Relaxed structures from a DFT study of interstitial Ti in MoS2 (R3m)

They can include metastable forms and reference structures, such as a clean host or a free molecule. Learned potentials proposed many of the starting structures, and made any amorphous part.

A periodic cell (Mo32S64Ti), relaxed in r2SCAN+rVV10:
97
Lattice="-12.7017 0 0 -6.3508 -11 0 -6.3508 -3.6667 12.3898" pbc="T T T"
Mo -12.714 -10.991 0.012
Mo -9.514 -10.99 0.011
Mo -17.464 -8.255 -0.001
Mo -14.287 -8.253 -0.001
Mo -11.113 -8.257 -0.001
Mo -7.941 -8.253 -0.001
Mo -15.872 -5.522 0.012
Mo -12.703 -5.503 -0.001
Mo -9.524 -5.504 -0.001
Mo -6.357 -5.522 0.012
Mo -14.271 -2.751 0.01
Mo -7.957 -2.751 0.011
Mo -4.764 -2.754 0.065
S -15.877 -9.171 1.553
S -12.703 -9.158 1.563
S -9.525 -9.158 1.563
S -6.351 -9.172 1.553
S -14.278 -6.428 1.563
S -11.114 -6.421 1.552
S -7.949 -6.429 1.563
S -4.763 -6.433 1.572
S -12.69 -3.676 1.561
S -9.538 -3.676 1.562
S -6.368 -3.681 1.571
S -3.158 -3.681 1.571
S -11.114 -0.921 1.552
S -7.949 -0.915 1.571
S -4.763 -0.901 1.571
S -1.577 -0.916 1.57
S -19.05 -11 4.634
S -15.879 -11 4.634
S -12.704 -11.006 4.627
S -9.523 -11.006 4.627
S -17.465 -8.253 4.634
S -14.31 -8.262 4.602
S -11.114 -8.261 4.619
S -7.918 -8.262 4.603
S -15.883 -5.5 4.628
S -12.71 -5.495 4.62
S -9.517 -5.495 4.62
S -6.346 -5.5 4.628
S -4.764 -2.751 4.635
S -14.292 -2.746 4.628
S -11.114 -2.727 4.604
S -7.936 -2.746 4.628
Mo -12.75 -7.362 6.144
Mo -9.479 -7.361 6.145
Mo -11.114 -4.529 6.146
Mo -17.465 -10.084 6.19
Mo -14.291 -10.077 6.184
Mo -11.113 -10.105 6.182
Mo -7.936 -10.077 6.184
Mo -15.871 -7.339 6.184
Mo -6.356 -7.339 6.184
Mo -14.307 -4.573 6.183
Mo -7.921 -4.574 6.184
Mo -4.763 -4.588 6.188
Mo -12.694 -1.836 6.185
Mo -9.533 -1.836 6.185
Mo -6.354 -1.832 6.188
Mo -3.173 -1.832 6.187
S -19.055 -11.001 7.741
S -15.875 -11.001 7.741
S -12.703 -11.005 7.741
S -9.524 -11.005 7.741
S -11.113 -8.255 7.71
S -17.464 -8.248 7.74
S -15.882 -5.499 7.741
S -12.705 -5.5 7.712
S -9.523 -5.5 7.715
S -6.346 -5.5 7.742
S -4.763 -2.751 7.741
S -14.293 -2.746 7.742
S -7.935 -2.747 7.742
S -14.294 -8.253 7.753
S -7.934 -8.254 7.753
S -11.114 -2.745 7.754
Ti -11.116 -6.421 9.325
S -22.227 -12.837 10.833
S -19.056 -12.836 10.832
S -15.874 -12.836 10.832
S -12.702 -12.837 10.833
S -20.641 -10.091 10.832
S -17.464 -10.088 10.835
S -14.289 -10.091 10.832
S -11.114 -10.087 10.842
S -19.05 -7.336 10.831
S -15.879 -7.336 10.832
S -17.465 -4.588 10.832
S -14.288 -4.588 10.842
S -7.939 -4.588 10.841
S -12.703 -7.339 10.852
S -9.526 -7.34 10.853
S -11.115 -4.586 10.853
Mo -17.465 -6.424 12.388
Mo -19.052 -3.671 12.388
Mo -15.877 -3.671 12.388

A periodic cell (Mo16S32Ti, charge +3, net moment 1 μB), relaxed in HSE06:
49
Lattice="6.3508 -3.6667 -6.1949 0 7.3333 -6.1949 6.3508 3.6667 6.1949" pbc="T T T"
Ti 7.956 4.633 -9.306
S 6.353 -1.831 -7.71
S 6.32 3.642 -7.742
S 1.59 6.408 -7.718
Mo 7.939 -0.919 -6.166
Mo 3.18 1.834 -6.198
Mo 6.357 1.809 -6.208
Mo 4.75 4.595 -6.211
Mo 7.94 4.583 -6.216
Mo 3.185 7.322 -6.189
Mo 12.691 7.32 -6.196
S 4.758 0.93 -4.659
S 7.938 0.934 -4.651
S 3.189 3.656 -4.661
S 6.352 3.667 -4.686
S 9.528 3.667 -4.685
S 4.779 6.404 -4.658
S 7.94 6.418 -4.686
S 11.102 6.406 -4.659
S 6.295 -1.836 -4.647
S 1.581 6.377 -4.647
S 4.737 -0.903 -1.55
S 7.94 -0.867 -1.538
S 3.176 1.835 -1.512
S 6.345 1.853 -1.547
S 9.537 1.852 -1.546
S 1.589 4.538 -1.536
S 4.776 4.571 -1.543
S 7.941 4.586 -1.544
S 11.105 4.57 -1.543
S 3.21 7.307 -1.542
S 6.37 7.331 -1.543
S 9.51 7.33 -1.544
Mo 6.329 0.007 -0.017
Mo 9.55 0.006 -0.016
Mo 7.941 2.747 -0.007
Mo 4.791 2.762 0.005
Mo 11.093 2.761 0.006
Mo 3.173 5.474 -0.012
Mo 6.351 5.501 -0.004
Mo 7.941 8.226 0.008
Mo 4.78 8.262 -0.015
S 3.238 1.842 1.548
S 6.373 1.831 1.534
S 9.51 1.831 1.534
S 4.774 4.597 1.536
S 7.941 4.582 1.532
S 6.343 7.322 1.535
S 4.787 2.76 4.642

A periodic cell (Mo16S32Ti, charge +2, net moment 2 μB), relaxed in HSE06:
49
Lattice="6.3508 -3.6667 -6.1949 0 7.3333 -6.1949 6.3508 3.6667 6.1949" pbc="T T T"
Ti 7.942 4.563 -9.258
S 6.326 3.63 -7.691
S 4.763 6.395 -7.741
S 7.94 6.427 -7.693
Mo 6.353 1.791 -6.188
Mo 4.747 4.572 -6.188
Mo 7.941 4.562 -6.159
Mo 3.188 7.305 -6.224
Mo 6.334 7.321 -6.191
Mo 9.547 7.321 -6.191
S 6.329 -1.841 -4.693
S 4.753 0.896 -4.654
S 7.94 0.884 -4.654
S 3.174 3.635 -4.652
S 1.59 6.368 -4.693
S 4.756 6.402 -4.656
S 7.94 6.412 -4.65
S 11.125 6.402 -4.655
S 6.339 3.639 -4.648
S 9.541 3.638 -4.648
S 3.19 1.821 -1.551
S 12.69 1.821 -1.551
S 6.354 1.821 -1.542
S 9.526 1.821 -1.541
S 1.589 4.561 -1.544
S 4.772 4.561 -1.538
S 7.94 4.564 -1.536
S 11.108 4.561 -1.538
S 3.204 7.296 -1.495
S 6.358 7.307 -1.538
S 9.522 7.307 -1.538
S 7.94 10.045 -1.549
S 4.766 10.062 -1.546
Mo 1.59 2.74 -0.027
Mo 4.787 2.74 -0.006
Mo 7.941 2.726 -0.001
Mo 11.094 2.739 -0.005
Mo 3.177 5.457 0.007
Mo 6.351 5.48 0.003
Mo 9.53 5.48 0.003
Mo 4.784 8.239 0.008
Mo 7.941 8.203 -0.002
Mo 6.343 10.972 -0.029
S 3.202 1.826 1.501
S 6.36 1.82 1.539
S 9.521 1.82 1.539
S 4.777 4.562 1.541
S 7.94 4.56 1.538
S 6.356 7.302 1.543

A periodic cell (Mo16S32Ti), relaxed in HSE06:
49
Lattice="6.3508 -3.6667 -6.1949 0 7.3333 -6.1949 6.3508 3.6667 6.1949" pbc="T T T"
Ti 7.95 4.574 -9.266
S 7.94 0.932 -7.751
S 4.78 6.399 -7.768
S 6.345 -1.824 -7.738
S 4.768 0.916 -7.727
S 6.359 3.667 -7.734
S 9.521 3.664 -7.738
S 1.589 6.407 -7.737
S 7.938 6.416 -7.722
Mo 7.94 -0.87 -6.222
Mo 3.176 1.834 -6.195
Mo 6.372 1.82 -6.187
Mo 9.511 1.825 -6.188
Mo 4.747 4.587 -6.198
Mo 3.236 7.306 -6.237
Mo 7.947 4.577 -6.15
S 6.342 -1.839 -4.678
S 4.755 0.92 -4.655
S 3.175 3.654 -4.654
S 6.34 3.665 -4.656
S 1.589 6.423 -4.692
S 7.938 6.435 -4.666
S 7.942 0.913 -4.63
S 9.54 3.662 -4.649
S 4.767 6.416 -4.643
S 11.116 6.414 -4.64
S 4.747 10.065 -1.571
S 3.183 1.844 -1.545
S 6.346 1.843 -1.546
S 9.532 1.839 -1.544
S 4.758 4.585 -1.533
S 7.941 4.583 -1.538
S 6.356 7.331 -1.541
S 9.52 7.325 -1.547
Mo 6.327 0.008 -0.01
Mo 9.555 0.001 -0.006
Mo 12.647 -0.026 -0.044
Mo 7.94 2.742 -0.007
Mo 4.782 2.76 0
Mo 11.1 2.758 0.002
Mo 6.355 5.5 -0.001
Mo 7.946 8.228 -0.001
Mo 4.771 8.253 0
S 3.191 1.831 1.52
S 6.36 1.844 1.535
S 9.52 1.842 1.537
S 4.774 4.588 1.538
S 7.941 4.575 1.531
S 6.355 7.325 1.535

A periodic cell (Mo16S32Ti, charge -1, net moment 3 μB), relaxed in HSE06 with forces of up to 0.17 eV/Å left:
49
Lattice="6.3508 -3.6667 -6.1949 0 7.3333 -6.1949 6.3508 3.6667 6.1949" pbc="T T T"
Ti 7.949 4.599 -9.213
S 7.934 0.913 -7.74
S 6.35 3.67 -7.653
S 1.588 6.4 -7.729
Mo 6.336 1.768 -6.191
Mo 4.683 4.615 -6.187
Mo 8.051 4.618 -6.163
S 6.332 -1.831 -4.696
S 7.941 0.907 -4.664
S 6.36 3.678 -4.701
S 1.581 6.41 -4.709
S 7.929 6.467 -4.671
S 4.74 0.911 -4.649
S 3.164 3.649 -4.642
S 9.576 3.635 -4.643
S 4.746 6.415 -4.633
S 11.119 6.412 -4.645
S 4.752 -0.931 -1.575
S 9.518 7.316 -1.554
S 7.931 -0.836 -1.518
S 3.193 1.842 -1.546
S 6.352 1.841 -1.544
S 9.522 1.847 -1.543
S 12.685 1.839 -1.545
S 4.775 4.573 -1.539
S 7.941 4.58 -1.538
S 11.095 4.578 -1.546
S 3.249 7.284 -1.547
S 6.364 7.323 -1.537
Mo 3.223 -0.015 -0.03
Mo 6.262 0.015 0
Mo 9.586 0.014 -0.004
Mo 12.647 -0.02 -0.037
Mo 1.586 2.762 -0.028
Mo 4.8 2.762 -0.004
Mo 7.935 2.751 -0.006
Mo 11.086 2.767 -0.006
Mo 3.175 5.464 -0.002
Mo 6.359 5.49 -0.003
Mo 9.519 5.502 0
Mo 7.954 8.211 -0.006
Mo 4.784 8.266 -0.005
S 3.196 1.843 1.502
S 6.36 1.84 1.54
S 9.517 1.844 1.534
S 4.777 4.578 1.535
S 7.939 4.577 1.532
S 6.356 7.323 1.528
S 4.754 2.738 4.618

A periodic cell (Mo16S32Ti, charge +4), relaxed in HSE06:
49
Lattice="6.3508 -3.6667 -6.1949 0 7.3333 -6.1949 6.3508 3.6667 6.1949" pbc="T T T"
Mo 6.347 3.66 -12.312
Ti 7.941 4.586 -9.425
S 6.315 3.644 -7.798
S 6.368 -1.844 -7.658
S 1.589 6.43 -7.657
Mo 7.94 4.585 -6.278
Mo 4.741 -0.907 -6.168
Mo 6.362 1.814 -6.23
Mo 1.59 4.554 -6.163
Mo 4.753 4.599 -6.23
Mo 7.94 -0.914 -6.115
Mo 3.184 7.327 -6.12
S 4.761 0.949 -4.664
S 3.208 3.645 -4.663
S 6.37 3.679 -4.726
S 9.511 3.678 -4.725
S 4.817 6.389 -4.653
S 7.94 6.4 -4.728
S 11.063 6.39 -4.651
S 6.277 -1.792 -4.575
S 7.94 0.972 -4.65
S 1.591 6.325 -4.571
S 7.941 -0.872 -1.609
S 6.333 1.86 -1.55
S 7.94 4.586 -1.553
S 3.215 7.312 -1.601
S 4.701 -0.883 -1.539
S 3.161 1.824 -1.465
S 9.548 1.86 -1.549
S 1.59 4.511 -1.533
S 4.777 4.557 -1.545
S 11.104 4.556 -1.545
S 6.383 7.337 -1.545
S 9.496 7.337 -1.546
Mo 6.333 0 -0.041
Mo 9.548 0 -0.04
Mo 7.941 2.747 -0.014
Mo 4.79 2.76 0.026
Mo 3.168 5.481 -0.034
Mo 6.35 5.5 -0.009
Mo 9.531 5.5 -0.009
Mo 4.778 8.266 -0.033
S 6.387 1.816 1.527
S 9.494 1.816 1.528
S 4.769 4.615 1.53
S 7.94 4.58 1.525
S 6.323 7.312 1.533
S 3.254 1.874 1.618
S 4.828 2.783 4.658

A periodic cell (Mo16S32Ti, charge -2), relaxed in HSE06:
49
Lattice="6.3508 -3.6667 -6.1949 0 7.3333 -6.1949 6.3508 3.6667 6.1949" pbc="T T T"
Ti 7.93 4.509 -9.171
S 6.345 -1.816 -7.694
S 4.772 0.915 -7.665
S 7.941 0.919 -7.735
S 6.329 3.621 -7.715
S 3.172 3.655 -7.704
S 1.587 6.424 -7.682
Mo 7.942 -0.864 -6.184
Mo 4.737 4.637 -6.17
Mo 7.936 4.574 -6.199
Mo 11.14 4.634 -6.17
Mo 3.28 7.312 -6.195
Mo 6.25 7.312 -6.165
Mo 9.628 7.322 -6.168
Mo 12.602 7.317 -6.191
Mo 4.758 -0.914 -6.136
Mo 6.421 1.8 -6.139
Mo 9.459 1.803 -6.139
S 6.349 3.686 -4.653
S 9.526 3.689 -4.653
S 1.592 6.438 -4.683
S 7.94 6.421 -4.671
S 6.372 -1.82 -4.619
S 4.757 0.932 -4.623
S 7.94 0.898 -4.565
S 3.178 3.668 -4.632
S 4.755 6.406 -4.57
S 11.122 6.409 -4.574
S 4.763 -0.933 -1.583
S 7.942 -0.849 -1.496
S 3.187 1.849 -1.5
S 6.347 1.839 -1.487
S 9.537 1.847 -1.488
S 4.755 4.581 -1.469
S 7.941 4.567 -1.508
S 3.194 7.296 -1.524
S 6.354 7.319 -1.509
Mo 7.943 2.758 0.039
Mo 6.386 5.495 0.038
Mo 9.495 5.5 0.037
Mo 7.937 8.212 0.027
Mo 4.778 2.751 0.056
S 3.158 1.84 1.566
S 6.364 1.824 1.573
S 9.52 1.827 1.573
S 4.772 4.597 1.572
S 7.941 4.571 1.589
S 6.347 7.331 1.563
S 4.766 2.738 4.619

A periodic cell (Mo16S32Ti, charge -2, net moment 2 μB), relaxed in HSE06 with forces of up to 0.11 eV/Å left:
49
Lattice="6.3508 -3.6667 -6.1949 0 7.3333 -6.1949 6.3508 3.6667 6.1949" pbc="T T T"
Ti 7.939 4.568 -9.171
S 4.753 6.387 -7.779
S 6.344 -1.826 -7.697
S 4.763 0.919 -7.678
S 6.3 3.642 -7.664
S 3.159 3.66 -7.703
S 1.588 6.43 -7.682
Mo 4.746 -0.912 -6.16
Mo 7.942 -0.88 -6.182
Mo 6.412 1.798 -6.151
Mo 9.474 1.799 -6.151
Mo 1.588 4.55 -6.163
Mo 4.715 4.629 -6.162
Mo 7.94 4.571 -6.16
Mo 11.157 4.626 -6.16
Mo 3.28 7.306 -6.189
Mo 6.222 7.313 -6.168
Mo 9.657 7.315 -6.167
Mo 12.6 7.305 -6.189
S 6.34 -1.823 -4.656
S 1.589 6.43 -4.679
S 7.939 6.444 -4.667
S 4.757 0.927 -4.634
S 7.942 0.896 -4.582
S 3.167 3.663 -4.623
S 6.335 3.673 -4.64
S 9.541 3.673 -4.638
S 4.753 6.393 -4.562
S 11.126 6.391 -4.562
S 4.774 10.053 -1.582
S 7.938 -0.85 -1.461
S 3.186 1.842 -1.503
S 6.358 1.842 -1.5
S 9.522 1.844 -1.498
S 1.591 4.569 -1.54
S 4.766 4.584 -1.484
S 7.939 4.582 -1.52
S 3.225 7.306 -1.469
S 6.365 7.326 -1.507
Mo 4.788 2.754 0.035
Mo 7.94 2.777 0.03
Mo 6.392 5.502 0.035
Mo 9.487 5.505 0.034
S 3.192 1.844 1.538
S 6.37 1.832 1.56
S 9.512 1.834 1.558
S 4.773 4.591 1.562
S 7.94 4.58 1.588
S 6.359 7.329 1.572

A periodic cell (Mo16S32Ti, net moment 2 μB), relaxed in HSE06 with forces of up to 0.13 eV/Å left:
49
Lattice="6.3508 -3.6667 -6.1949 0 7.3333 -6.1949 6.3508 3.6667 6.1949" pbc="T T T"
Ti 7.941 4.573 -9.236
S 6.34 -1.821 -7.737
S 4.756 0.914 -7.73
S 6.312 3.641 -7.703
S 1.588 6.413 -7.724
Mo 6.364 1.802 -6.191
Mo 4.733 4.614 -6.198
Mo 7.947 4.568 -6.186
S 6.331 -1.822 -4.689
S 4.752 0.919 -4.657
S 7.942 0.909 -4.65
S 3.175 3.659 -4.659
S 6.339 3.667 -4.673
S 9.543 3.663 -4.669
S 1.59 6.41 -4.716
S 7.938 6.425 -4.684
S 4.757 6.413 -4.636
S 11.123 6.412 -4.635
S 4.764 -0.925 -1.578
S 7.939 -0.872 -1.503
S 3.189 1.847 -1.543
S 6.355 1.841 -1.539
S 9.526 1.839 -1.537
S 1.59 4.58 -1.544
S 4.774 4.581 -1.536
S 7.941 4.581 -1.536
S 3.218 7.305 -1.511
S 6.358 7.325 -1.541
S 9.522 7.324 -1.544
Mo 3.239 -0.012 -0.033
Mo 6.288 0.005 -0.002
Mo 9.591 0 -0.001
Mo 12.641 -0.01 -0.032
Mo 1.587 2.772 -0.021
Mo 4.795 2.762 -0.004
Mo 7.939 2.754 -0.004
Mo 11.091 2.761 -0.002
Mo 3.169 5.47 0.004
Mo 6.363 5.5 0
Mo 9.52 5.502 0
Mo 7.943 8.216 -0.008
Mo 4.789 8.279 -0.002
S 3.199 1.844 1.505
S 6.363 1.837 1.535
S 9.518 1.836 1.534
S 4.779 4.585 1.537
S 7.941 4.579 1.535
S 6.355 7.327 1.533
S 4.763 2.741 4.618

A periodic cell (Mo16S32Ti, charge +1, net moment 3 μB), relaxed in HSE06:
49
Lattice="6.3508 -3.6667 -6.1949 0 7.3333 -6.1949 6.3508 3.6667 6.1949" pbc="T T T"
Ti 7.942 4.563 -9.246
S 6.318 3.629 -7.687
S 4.761 6.398 -7.743
S 7.937 6.43 -7.686
Mo 6.359 1.782 -6.187
Mo 7.949 4.547 -6.166
Mo 4.73 4.584 -6.19
Mo 3.195 7.307 -6.224
Mo 6.314 7.334 -6.191
Mo 9.562 7.325 -6.189
S 6.328 -1.843 -4.694
S 4.753 0.898 -4.655
S 7.941 0.881 -4.653
S 3.173 3.633 -4.652
S 6.333 3.639 -4.66
S 9.55 3.634 -4.656
S 1.589 6.373 -4.695
S 4.753 6.403 -4.657
S 7.937 6.409 -4.666
S 11.126 6.4 -4.655
S 3.193 1.824 -1.544
S 6.352 1.825 -1.54
S 9.528 1.821 -1.537
S 12.687 1.822 -1.543
S 1.59 4.558 -1.543
S 4.774 4.563 -1.536
S 7.941 4.561 -1.533
S 11.109 4.562 -1.535
S 3.214 7.29 -1.494
S 6.358 7.304 -1.539
S 9.521 7.302 -1.541
S 7.938 10.044 -1.541
S 4.766 10.062 -1.547
Mo 1.588 2.74 -0.026
Mo 4.794 2.749 -0.004
Mo 7.939 2.726 -0.001
Mo 11.092 2.746 -0.003
Mo 3.177 5.448 0.008
Mo 6.355 5.48 0.003
Mo 9.527 5.481 0.003
Mo 4.793 8.248 0.006
Mo 7.942 8.191 -0.005
Mo 6.333 10.973 -0.028
S 3.203 1.825 1.499
S 6.358 1.824 1.539
S 9.522 1.82 1.538
S 4.779 4.564 1.54
S 7.941 4.558 1.536
S 6.357 7.301 1.541

A periodic cell (Mo16S32Ti, charge +3, net moment 1 μB), relaxed in DD-RSH-CAM with forces of up to 0.15 eV/Å left:
49
Lattice="6.3508 -3.6667 -6.1949 0 7.3333 -6.1949 6.3508 3.6667 6.1949" pbc="T T T"
Ti 7.961 4.633 -9.311
S 6.353 -1.83 -7.71
S 6.319 3.642 -7.741
S 1.589 6.412 -7.717
Mo 7.94 -0.922 -6.166
Mo 3.18 1.833 -6.199
Mo 6.356 1.807 -6.206
Mo 4.751 4.596 -6.209
Mo 7.941 4.582 -6.208
Mo 3.187 7.321 -6.191
S 4.756 0.93 -4.66
S 3.189 3.655 -4.662
S 6.351 3.666 -4.687
S 9.529 3.666 -4.685
S 4.78 6.403 -4.655
S 7.939 6.418 -4.686
S 11.1 6.405 -4.656
S 6.288 -1.835 -4.649
S 7.938 0.935 -4.65
S 1.578 6.371 -4.648
S 4.735 -0.902 -1.55
S 7.939 -0.867 -1.537
S 3.174 1.836 -1.512
S 6.344 1.852 -1.547
S 9.536 1.851 -1.546
S 1.588 4.539 -1.533
S 4.774 4.573 -1.545
S 7.94 4.588 -1.545
S 11.105 4.572 -1.544
S 3.209 7.307 -1.54
S 6.367 7.334 -1.543
S 9.511 7.333 -1.544
Mo 6.329 0.005 -0.014
Mo 9.552 0.003 -0.013
Mo 7.942 2.749 -0.009
Mo 4.793 2.763 0.001
Mo 11.093 2.761 0.002
Mo 3.176 5.471 -0.009
Mo 6.352 5.499 -0.004
Mo 7.942 8.224 0.004
Mo 4.78 8.264 -0.012
Mo 6.338 10.985 -0.005
S 3.247 1.847 1.546
S 6.375 1.832 1.532
S 9.508 1.832 1.532
S 4.777 4.598 1.536
S 7.941 4.582 1.531
S 6.343 7.321 1.533
S 4.785 2.761 4.641

A periodic cell (Mo16S32Ti, charge +2, net moment 2 μB), relaxed in DD-RSH-CAM:
49
Lattice="6.3508 -3.6667 -6.1949 0 7.3333 -6.1949 6.3508 3.6667 6.1949" pbc="T T T"
Ti 7.942 4.564 -9.26
S 6.323 3.628 -7.687
S 4.763 6.395 -7.741
S 7.94 6.429 -7.689
Mo 6.353 1.79 -6.187
Mo 4.746 4.572 -6.187
Mo 7.941 4.562 -6.157
Mo 3.187 7.305 -6.225
Mo 6.334 7.322 -6.191
Mo 9.547 7.322 -6.19
S 6.327 -1.84 -4.696
S 4.752 0.895 -4.654
S 7.94 0.883 -4.654
S 3.174 3.635 -4.652
S 1.59 6.366 -4.696
S 4.755 6.402 -4.656
S 11.125 6.403 -4.655
S 6.339 3.638 -4.648
S 9.542 3.638 -4.648
S 7.94 6.413 -4.65
S 3.19 1.821 -1.552
S 12.69 1.821 -1.551
S 6.354 1.821 -1.542
S 9.526 1.821 -1.541
S 1.589 4.561 -1.543
S 4.773 4.562 -1.538
S 7.94 4.564 -1.536
S 11.107 4.561 -1.538
S 3.206 7.295 -1.491
S 6.358 7.307 -1.538
S 9.522 7.307 -1.538
S 7.94 10.045 -1.55
S 4.766 10.062 -1.545
Mo 1.59 2.739 -0.028
Mo 4.788 2.74 -0.007
Mo 7.941 2.726 -0.001
Mo 11.093 2.74 -0.006
Mo 3.177 5.456 0.008
Mo 6.352 5.48 0.003
Mo 9.529 5.479 0.003
Mo 4.785 8.239 0.009
Mo 7.941 8.202 -0.002
Mo 6.343 10.972 -0.03
S 3.204 1.827 1.498
S 6.361 1.821 1.539
S 9.52 1.821 1.539
S 4.778 4.562 1.541
S 7.94 4.56 1.538
S 6.356 7.301 1.543

A periodic cell (Mo16S32Ti), relaxed in DD-RSH-CAM:
49
Lattice="6.3508 -3.6667 -6.1949 0 7.3333 -6.1949 6.3508 3.6667 6.1949" pbc="T T T"
Ti 7.95 4.574 -9.265
S 4.778 6.399 -7.768
S 6.345 -1.824 -7.737
S 4.768 0.915 -7.727
S 6.358 3.666 -7.734
S 9.522 3.663 -7.739
S 1.589 6.407 -7.737
S 7.938 6.417 -7.721
Mo 7.941 -0.872 -6.221
Mo 3.176 1.834 -6.194
Mo 6.372 1.818 -6.188
Mo 9.511 1.825 -6.188
Mo 4.744 4.588 -6.199
Mo 7.948 4.576 -6.151
Mo 3.236 7.307 -6.236
S 6.343 -1.839 -4.678
S 4.754 0.92 -4.654
S 3.176 3.654 -4.652
S 6.34 3.666 -4.659
S 1.588 6.423 -4.691
S 7.938 6.436 -4.669
S 7.942 0.913 -4.63
S 9.54 3.662 -4.65
S 4.768 6.416 -4.643
S 11.116 6.413 -4.639
S 1.589 4.596 -1.557
S 4.748 10.065 -1.572
S 3.183 1.844 -1.546
S 6.346 1.845 -1.546
S 9.532 1.84 -1.545
S 4.758 4.584 -1.534
S 7.94 4.583 -1.538
S 6.357 7.331 -1.541
S 9.519 7.324 -1.548
Mo 6.325 0.01 -0.011
Mo 9.557 0.002 -0.007
Mo 12.648 -0.026 -0.044
Mo 7.941 2.742 -0.007
Mo 4.782 2.76 0.001
Mo 11.1 2.757 0.003
Mo 6.355 5.5 -0.001
Mo 7.948 8.227 0
Mo 4.77 8.254 -0.001
S 3.192 1.831 1.523
S 6.36 1.845 1.536
S 9.52 1.843 1.539
S 4.774 4.589 1.538
S 7.941 4.575 1.532
S 6.354 7.326 1.534

A periodic cell (Mo16S32Ti, charge -1, net moment 3 μB), relaxed in DD-RSH-CAM:
49
Lattice="6.3508 -3.6667 -6.1949 0 7.3333 -6.1949 6.3508 3.6667 6.1949" pbc="T T T"
Ti 7.941 4.599 -9.228
S 4.754 6.4 -7.769
S 7.937 0.917 -7.738
S 6.347 3.664 -7.647
Mo 6.327 1.763 -6.189
Mo 4.682 4.609 -6.187
Mo 8.041 4.624 -6.157
S 6.329 -1.829 -4.701
S 7.943 0.907 -4.664
S 6.356 3.673 -4.696
S 1.584 6.404 -4.712
S 7.934 6.473 -4.663
S 4.735 0.909 -4.645
S 3.164 3.647 -4.639
S 9.574 3.637 -4.64
S 4.747 6.415 -4.635
S 11.125 6.416 -4.643
S 3.195 1.84 -1.552
S 11.091 4.577 -1.55
S 9.519 7.314 -1.56
S 7.936 -0.833 -1.513
S 6.353 1.839 -1.545
S 9.521 1.846 -1.546
S 12.685 1.84 -1.548
S 4.773 4.574 -1.544
S 7.939 4.582 -1.539
S 3.238 7.291 -1.529
S 6.361 7.325 -1.537
S 7.941 10.065 -1.54
Mo 3.22 -0.016 -0.033
Mo 6.27 0.012 0
Mo 9.59 0.016 -0.002
Mo 12.655 -0.019 -0.039
Mo 1.589 2.76 -0.031
Mo 4.8 2.763 -0.007
Mo 7.936 2.751 -0.007
Mo 11.083 2.767 -0.008
Mo 3.184 5.465 0.001
Mo 6.353 5.491 -0.003
Mo 9.52 5.502 -0.001
Mo 7.96 8.209 -0.01
Mo 4.783 8.268 0
S 3.201 1.842 1.501
S 6.36 1.84 1.538
S 9.516 1.846 1.536
S 4.779 4.577 1.538
S 7.937 4.579 1.531
S 6.359 7.325 1.528
S 4.757 2.739 4.619

A periodic cell (Mo16S32Ti, charge +4), relaxed in DD-RSH-CAM:
49
Lattice="6.3508 -3.6667 -6.1949 0 7.3333 -6.1949 6.3508 3.6667 6.1949" pbc="T T T"
Mo 6.347 3.66 -12.312
Ti 7.941 4.586 -9.423
S 6.314 3.644 -7.798
S 6.368 -1.844 -7.657
S 1.588 6.43 -7.656
Mo 7.94 4.585 -6.279
Mo 4.741 -0.907 -6.167
Mo 6.362 1.813 -6.23
Mo 1.59 4.554 -6.162
Mo 4.752 4.6 -6.23
Mo 7.941 -0.914 -6.115
Mo 3.184 7.327 -6.119
S 4.761 0.949 -4.665
S 3.209 3.645 -4.663
S 6.37 3.678 -4.727
S 9.511 3.678 -4.726
S 4.818 6.389 -4.653
S 7.94 6.4 -4.729
S 11.063 6.39 -4.651
S 6.277 -1.792 -4.574
S 7.94 0.973 -4.65
S 1.591 6.326 -4.57
S 7.941 -0.871 -1.609
S 7.94 4.586 -1.553
S 3.215 7.311 -1.602
S 4.7 -0.883 -1.539
S 3.161 1.824 -1.464
S 6.333 1.861 -1.55
S 9.548 1.86 -1.549
S 1.589 4.51 -1.533
S 4.777 4.556 -1.545
S 11.103 4.556 -1.545
S 6.383 7.337 -1.545
S 9.496 7.337 -1.545
Mo 6.333 0 -0.042
Mo 9.549 0 -0.041
Mo 7.941 2.747 -0.014
Mo 4.789 2.76 0.027
Mo 3.168 5.48 -0.035
Mo 6.351 5.5 -0.009
Mo 9.531 5.5 -0.009
Mo 4.778 8.267 -0.033
S 6.387 1.815 1.527
S 9.493 1.816 1.528
S 4.769 4.615 1.53
S 7.94 4.579 1.526
S 6.323 7.312 1.533
S 3.253 1.874 1.618
S 4.829 2.784 4.658

A periodic cell (Mo16S32Ti, charge -2), relaxed in DD-RSH-CAM:
49
Lattice="6.3508 -3.6667 -6.1949 0 7.3333 -6.1949 6.3508 3.6667 6.1949" pbc="T T T"
Ti 7.93 4.506 -9.178
S 6.345 -1.817 -7.699
S 4.772 0.915 -7.664
S 7.941 0.921 -7.738
S 6.331 3.626 -7.711
S 3.173 3.655 -7.706
S 1.587 6.422 -7.686
Mo 7.941 -0.863 -6.19
Mo 4.738 4.635 -6.169
Mo 7.938 4.575 -6.186
Mo 11.139 4.632 -6.17
Mo 3.272 7.315 -6.195
Mo 6.256 7.315 -6.165
Mo 9.62 7.323 -6.168
Mo 12.609 7.32 -6.192
Mo 4.758 -0.918 -6.137
Mo 6.421 1.803 -6.14
Mo 9.459 1.805 -6.139
S 1.592 6.434 -4.682
S 7.94 6.425 -4.664
S 6.376 -1.818 -4.618
S 4.756 0.932 -4.625
S 7.939 0.898 -4.566
S 3.178 3.667 -4.631
S 6.347 3.687 -4.648
S 9.529 3.688 -4.648
S 4.754 6.409 -4.573
S 11.122 6.411 -4.577
S 4.762 -0.931 -1.579
S 7.941 -0.855 -1.501
S 3.186 1.848 -1.504
S 6.348 1.838 -1.49
S 9.535 1.845 -1.491
S 4.756 4.581 -1.469
S 7.941 4.565 -1.512
S 3.192 7.299 -1.52
S 6.354 7.319 -1.511
Mo 7.942 2.756 0.039
Mo 6.389 5.493 0.038
Mo 9.492 5.498 0.037
Mo 7.938 8.21 0.027
Mo 4.779 2.748 0.055
S 3.154 1.845 1.568
S 6.363 1.824 1.575
S 9.52 1.827 1.575
S 4.773 4.597 1.571
S 7.941 4.57 1.592
S 6.348 7.33 1.563
S 4.768 2.739 4.622
